DFT results

Hf3GeO8 (space group P-43m), Y substituting for Hf, 1 in 6 by PBE → cell length a 5.119 Å, average nearest-neighbor distance at the 8-coordinate dopant site 2.353 Å, ΔV_atom/V_atom 3.502 %
ordered In0.5Al0.5Sb (space group P3m1, No. 156) by PBEsol → cell length a 4.471 Å, c-axis lattice parameter 7.361 Å, mass density 5.022 g cm⁻³, mean distance to the closest neighbouring atom 2.710 Å, min. internuclear distance 2.675 Å
tetragonal caesium superoxide, Rb replacing Cs, 1/8 substitution by PBE → cell length a 4.432 Å, c-axis lattice parameter 7.309 Å, average nearest-neighbor distance at the 10-coordinate dopant site 3.087 Å, ΔV_atom/V_atom -1.933 %
PbSb2O6-type calcium metaantimonate by r²SCAN → cell length a 5.259 Å, c-axis lattice parameter 5.040 Å, mass density 5.222 g cm⁻³, mean distance to the closest neighbouring atom 2.040 Å, average distance from Sb to its 6 nearest neighbors 1.994 Å; vs experimental value: a = 5.241, c = 5.022 Å